YSi2 (P6/mmm): calculated and measured properties

Lattice constant a. Calculations give 4.096 Å with DFT-PBE, 4.045 Å with r2SCAN+D3, 4.079 Å with DFT-r2SCAN, 4.059 Å with r2SCAN+rVV10, 3.984 Å with HSE06+D3, 4.034 Å with DFT (LDA), 4.064 Å with revTPSS, 4.083 Å with BEEF-vdW, 4.088 Å with vdW-DF3-opt2, 4.027 Å with DFT-HSE06, 4.093 Å with rev-vdW-DF2, 4.037 Å with PBE0, 4.115 Å with B3LYP and 4.072 Å with DFT-PBEsol. Experiment gives 3.83 Å (diffraction) and 3.85 Å (diffraction).

Density. Calculations give 4.2 g/cm³ with DFT-r2SCAN, 4.22 g/cm³ with rev-vdW-DF2, 4.43 g/cm³ with DFT (LDA), 4.18 g/cm³ with DFT-PBE, 4.24 g/cm³ with r2SCAN+rVV10 and 4.317 g/cm³ with DFT-PBEsol. Measurements give 4.265 g/cm³ (hexagonal, X-ray).

Volume. Calculations give 19.3 Å³/atom with SevenNet-l3i5 (machine-learned potential), 19.54 Å³/atom with revPBE, 19.2 Å³/atom with DFT-PBE, 18.14 Å³/atom with DFT (LDA), 18.75 Å³/atom with r2SCAN0, 18.77 Å³/atom with MS2, 19.32 Å³/atom with MACE-MPA-0 (a learned potential that was trained on PBE), at its own relaxed structure and not DFT's, 17.93 Å³/atom with HSE06+D3, 18.8 Å³/atom with PBE0, 19.26 Å³/atom with SevenNet-0 (machine-learned potential), 19.11 Å³/atom with DFT-r2SCAN, 18.6 Å³/atom with DFT-PBEsol, 19.19 Å³/atom with the learned potential PET-MAD, at its own relaxed structure and not DFT's and 19.01 Å³/atom with HSE12s. In the lab it is 17.71 Å³/atom (diffraction) and 17.53 Å³/atom (diffraction).